r2SCAN meta-GGA run on TiOHCl in Pmm2 finished: DOS near EF (about ±0.2 eV) = 0.134 states/eV per atom, spin polarization near the Fermi level = 41.56 %, highest spin magnetic moment among all atomic sites = 1.577 μB
DFT (PBEsol) run on RuIr in P4/mmm, +0.75% biaxial strain in the (001) plane finished: minimum optical phonon frequency ω_min at the Γ point (imaginary modes negative) = 156.0 cm^-1
PET-OMAD-S (machine-learned potential) run on AlAsNi2 in Pmn21, +1.6% biaxial strain in the (001) plane, other dimensions held finished: energy difference ΔE with respect to the unstrained lattice = 6.653 meV per atom, average of the two in-plane principal stresses (tension taken as positive) = 4.952 GPa
bond-order (force field) run on zinc blende ZnTe finished: cell volume per atom = 27.4 A^3/atom [lab value: volume 28.08 Å³/atom (diffraction)]
PBE0 run on ordered K0.5Na0.5Cl in P-3m1, +1.5% biaxial strain in the (0001) plane, other dimensions held finished: computed direct band gap = 6.921 eV
DFT (PBEsol) run on Au7Fe in I4/mmm, -1% uniaxial strain along [110] finished: DOS near EF (about ±0.4 eV) = 0.728 states/eV per atom, highest spin magnetic moment among all atomic sites = 3.119 μB, energy difference ΔE with respect to the unstrained lattice = 0.150 meV per atom, longitudinal stress in uniaxial tension (+) or compression (−) = -0.436 GPa
rVV10 run on Ge2Te5Y2 in P-3m1, P-3m1 order with 43% unlike pairs finished: mass density = 5.468 g cm⁻³, avg. NN distance rNN = 2.988 angstrom, unit-cell parameter a = 4.322 angstrom, c-axis length = 36.09 angstrom
r²SCAN+D3(BJ) run on B1 magnesium oxide finished: cell volume per atom = 9.1 A^3/atom [lab value: volume 9.34 Å³/atom (diffraction)]
DFT (PBE) run on As4Sn3 in P63/m finished: formation energy from the elements = 0.15 eV/atom
PET-OMat-S (machine-learned potential) run on CoNiO6Ti2 in R3, +1.2% uniaxial strain along [0001] (remark: not the ground state) finished: cell volume per atom = 10.5 A^3/atom
DFT (PBE) run on Al2Ga2NP3 in Pm, +1.5% shear strain between [010] and [001] finished: avg. NN distance rNN = 2.165 angstrom, shortest Al–X distance (X in the first shell) = 1.951 angstrom, maximum first-shell Al–neighbour separation r_max = 2.304 angstrom
r2SCAN meta-GGA run on Ga2ScZr in Pmmm, -2% biaxial strain in the (001) plane finished: DOS near EF (about ±0.2 eV) = 0.745 states/eV per atom, mean Fermi speed = 3.781 10⁵ m/s
DFT (PBE) run on tungsten disilicide in Fm-3m finished: mass density = 7.805 g cm⁻³, avg. NN distance rNN = 2.550 angstrom, unit-cell parameter a = 5.889 angstrom, minimum W–neighbor distance d_min = 2.550 angstrom [lab value: WSi2 (MoSi2 type (C11b), I4/mmm): density 9.75 g/cm³ (X-ray density)]
r2SCAN meta-GGA run on silicon pyrophosphate in P63/m, +3% biaxial strain in the (0001) plane finished: computed direct band gap = 6.540 eV
HSEsol run on alpha-MgH2 in P42/mnm finished: computed bandgap energy = 4.70 eV
PET-MAD-S 1.6 (machine-learned potential) run on Ge2S5SbSc, freestanding sheet, +1% biaxial strain in its plane finished: energy difference ΔE with respect to the unstrained lattice = 1.385 meV per atom, average in-plane stress σ2D (+ tensile, − compressive) = 1.552 N/m
DFT (PBEsol) run on ZrTiO4 in P-4m2, at 5 GPa finished: cell volume per atom = 10.1 A^3/atom
MACE-MPA-0 (machine-learned potential) run on Fe5Mn2 in R-3m finished: G_VRH = 61.93 GPa, Hill-averaged Young's modulus = 146.5 GPa, elastic stiffness constant C11 = 216.1 GPa, elastic stiffness constant C12 = 45.96 GPa, elastic stiffness constant C13 = -12.22 GPa, elastic stiffness constant C33 = 221.3 GPa
r2SCAN meta-GGA run on zinc blende gallium phosphide finished: cell volume per atom = 20.3 A^3/atom [lab value: volume 20.24 Å³/atom (diffraction)]
MACE-MPA-0 (machine-learned potential) run on GaIn2N3 in Cm finished: formation energy from the elements = -0.12 eV/atom
GW (G0W0@PBE) run on GeC in F-43m, on the lattice of SiC finished: computed direct band gap = 5.862 eV
DFT (PBEsol) run on ordered Sn0.5Si0.5O2 in P21/c finished: static dielectric constant = 15.0
r2SCAN meta-GGA run on Li2ZrMoO4 in P-6m2 (remark: doubtful: it includes the strain energy of another functional's geometry) finished: formation energy from the elements = -2.28 eV/atom
MACE-MPA-0 (machine-learned potential) run on MgS6Zn5 in R3 finished: elastic stiffness constant C44 = 25.21 GPa
DFT (PBE) run on CoMgO2 in R3m (remark: not the ground state) finished: mass density = 4.029 g cm⁻³, avg. NN distance rNN = 1.968 angstrom, unit-cell parameter a = 3.240 angstrom, c-axis length = 31.34 angstrom, average distance from the Co site to its 4 nearest neighbors = 1.969 angstrom
MACE-MPA-0 (machine-learned potential) run on cubic cadmium fluoride, -3.6% biaxial strain in the (001) plane finished: energy difference ΔE with respect to the unstrained lattice = 18.49 meV per atom, average of the two in-plane principal stresses (tension taken as positive) = -6.158 GPa
DFT (PBE) run on 18R-zinc sulfide in R3m, started as R3m (form 1) finished: cell volume per atom = 20.2 A^3/atom [lab value: ZnS (4-layer polytype, P63mc): volume 19.81 Å³/atom (diffraction)]
DFT-LDA run on Cu3Se2 in P-421m finished: DOS near EF (about ±0.2 eV) = 0.800 states/eV per atom
DFT (PBE) run on Al2MgSe4, freestanding sheet finished: electron affinity = 3.32 eV
DFT-LDA run on Co4MnNi3 in P-4m2, +1% uniaxial strain along [001] finished: DOS near EF (about ±0.2 eV) = 1.146 states/eV per atom, spin polarization near the Fermi level = -21.86 %, highest spin magnetic moment among all atomic sites = 2.787 μB
DFT (PBEsol) run on Ba2NbO6Zr in P4/mmm, -3% biaxial strain in the (100) plane finished: c-axis length = 8.037 angstrom, mass density = 6.787 g cm⁻³, avg. NN distance rNN = 2.177 angstrom, shortest Zr–X distance (X in the first shell) = 2.005 angstrom, maximum first-shell Zr–neighbour separation r_max = 2.106 angstrom, ε⊥ (normal to the (100) plane) = 1.894 %
DFT (PBEsol) run on Al2GaP3 in Cm finished: cell volume per atom = 20.4 A^3/atom